Calculated properties

When trigonal GeBi3SbTe7 (space group P3m1, #156) is calculated with rev-vdW-DF2, the volume is 33 Å³ per atom.
When unstrained BaSnO3 (cubic perovskite, Pm-3m) is measured, the smallest direct gap is 3.57 eV (single crystal, 300 K, STEM-EELS). We ran GLLB-SC on cubic BaSnO3 (space group Pm-3m) (+1% uniaxial strain along [111]) and found that its calculated smallest direct gap is 3.173 eV.
When monoclinic TiSn3S4Se4 (space group Cm, #8) (-1.5% uniaxial deformation along [100]) is calculated with HSE06, the calculated band gap is 0.7 eV.
We ran PBE+D3 on In3GaP4 (space group P-43m) (remark: without LO-TO splitting) and found that its highest zone-center phonon is 328 cm⁻¹.
When hexagonal ordered Si0.5Ge0.5 (space group P6_3/mmc, #194) (at 4.5 gigapascals) is calculated with PBE, the density of states at the Fermi level is 0.331 states/eV per atom.
When orthorhombic MnFe2PdB2 (space group Cmm2, #35) ((100) biaxial strain, ε = +1%) is calculated with PBEsol, the lattice constant a is 4.270 Å, the lattice constant b is 7.422 Å, the lattice constant c is 7.263 Å, the density is 8.504 g/cm³, the mean distance to the nearest neighbour is 2.173 Å and the shortest distance from Fe to its first shell of neighbours is 2.102 Å.
When MnPtSn (F-43m) is measured, the net moment is 1.14 μB/atom. We ran r2SCAN on tetragonal MnPtSn (space group P4_2/mmc, #131) and found that its magnetic moment is 1.5 μB per atom.
When rhombohedral ScInO3 (space group R3c, #161) ((0001) biaxial strain, ε = -1.5%) is calculated with PBE, the lowest optical phonon at the zone centre (negative if imaginary) is 134.9 cm⁻¹.
Experiment gives unstrained Zn2SiO4 (R-3) a volume of 12.46 Å³/atom (diffraction). When Zn2SiO4 phase II ((001) biaxial strain, ε = -3%) is calculated with PBE, the volume is 12 Å³ per atom.
When monoclinic ordered Sc1.5Al1.5YN4 (space group Cm, #8) is calculated with PBE, the electron effective mass is 0.46 electron masses.
We ran PBEsol on cubic Mg4SnN4 (space group P-43m, #215) (remark: doubtful) and found that its mean electronic relative permittivity is 6.950 and its long-wavelength refractive index (mean over directions) is 2.636.
Experiment gives ZrO2 (tetragonal, P42/nmc) at ambient pressure a highest zone-centre phonon of 648 cm⁻¹ (powder, Raman spectroscopy). When ZrO2 (space group P42/nmc) (at 5 GPa) is calculated with r2SCAN (remark: without LO-TO splitting), the highest zone-center phonon is 672 cm⁻¹.
In the lab, LuTaO4 (P2/c) at ambient pressure shows a volume of 11.92 Å³/atom (diffraction). When tetragonal LuTaO4 (space group P-4m2, #115) (at 5 gigapascals) is calculated with PET-OMAD-S+D3(BJ) (machine-learned potential), the volume is 10 Å³ per atom.
When CdSnSb2 (space group R3m) (+1.5% uniaxial strain along [1-100], other dimensions held) is calculated with MACE-MPA-0 (machine-learned potential), the energy relative to the unstrained cell is 1.421 meV/atom and the uniaxial stress, positive in tension is 0.840 GPa.
We ran HSE06 on orthorhombic ordered Sr3Sn0.5Ge0.5O (space group Pmma, #51) (Pmma site ordering, fraction of unlike pairs = 33%) and found that its calculated band gap is 0.3 eV.
When orthorhombic Cr2Te2O9 (space group Fdd2, #43) is calculated with r2SCAN, the largest spin moment on one atom is 1.230 μB.
We ran HSE06@PBE on cubic YBO3 (space group Pm-3m, #221) and found that its calculated smallest direct gap is 5.341 eV.
We ran HSE06 on tetragonal K2PtCl4 (space group P4/mmm, #123) and found that its calculated band gap is 3.3 eV.
When rhombohedral Mn2RuNbO6 (space group R3, #146) is calculated with MACE-MPA-0 (machine-learned potential) (remark: not the ground state), the elastic constant C44 is 54.05 GPa, the Poisson's ratio (Hill average) is 0.362, the longitudinal speed of sound in a polycrystal is 6.289 km/s, the transverse speed of sound in a polycrystal is 2.922 km/s and the elastic Debye temperature is 431.2 K.
When In0.5Ga1.5O3 (alloy, monoclinic beta-Ga2O3 type (dominant), C2/m) is measured, the band gap is 4.55 eV (film). We ran rSCAN on monoclinic ordered In0.5Ga1.5O3 (space group Cm, #8) and found that its calculated band gap is 2.3 eV.
We ran PET-OMat-S (machine-learned potential) on trigonal Na2PdC2 (space group P-3m1, #164) (+2% biaxial (0001) strain at constant perpendicular cell length) and found that its energy relative to the unstrained cell is 2.967 meV/atom and its mean in-plane stress, positive in tension is 1.199 GPa.
When orthorhombic ordered Hf0.25Zr0.5Ti0.25Si2 (space group Amm2, #38) is calculated with MACE-MPA-0 (machine-learned potential) (remark: without LO-TO splitting), the highest zone-center phonon is 418 cm⁻¹.
When hexagonal VSeTe (space group P-6m2, #187) is calculated with PBEsol, the density of states within about 0.2 eV of the Fermi level is 0.657 states/eV per atom, the spin polarisation near the Fermi level is -25.09 % and the largest spin moment on one atom is 0.744 μB.
When eta carbide (Fe2C) ((100) biaxial strain, ε = +3%) is calculated with PBEsol (remark: doubtful), the energy relative to the unstrained cell is 15.31 meV/atom.
We ran LDA on orthorhombic ordered Sn0.25Ge0.625Si0.125 (space group Fmm2, #42) and found that its volume is 25 Å³ per atom.
When KLaTi2O6 (space group P4/mmm) is calculated with r2SCAN (remark: doubtful), the hole mass (harmonic mean over directions) is 1.181 m_e.
When orthorhombic WMo6 (space group Fmmm, #69) ((010) biaxial strain, ε = -2%) is calculated with PET-MAD-S 1.6 (machine-learned potential), the volume is 15 Å³ per atom.
When hexagonal TaV5N6 (space group P-6m2, #187) is calculated with PET-OMat-S (machine-learned potential), the formation energy is -1.2 eV per atom.
As measured, Ge (Fd-3m) has a shear modulus of 52 GPa (300 K), a Young's modulus of 133 GPa (polycrystal, 298 K), a C11 of 129 GPa (diamond), a C12 of 47.9 GPa (diamond, single crystal) and a C44 of 67.1 GPa (diamond structure). When Ge-I is calculated with PBE, the density of states within about 0.2 eV of the Fermi level is 0.027 states/eV per atom, the shear modulus (Hill average) is 41.46 GPa, the Young's modulus (Hill average) is 98.93 GPa, the elastic constant C11 is 94.84 GPa, the elastic constant C12 is 33.17 GPa and the elastic constant C44 is 50.55 GPa.
We ran PBE+D3(BJ) on MoReP2Cl2 (space group P-6m2) (at 3 GPa) and found that its density of states within about 0.2 eV of the Fermi level is 0.798 states/eV per atom.
When Pb2HfTiO6 (space group P4mm) (-1% biaxial strain in the (001) plane) is calculated with SCAN, the hole mass (harmonic mean over directions) is 0.522 m_e, the energy relative to the unstrained cell is 1.596 meV/atom and the mean in-plane stress, positive in tension is -2.167 GPa.
When SnGe3O8 (space group Immm) is calculated with LDA, the volume is 10 Å³ per atom.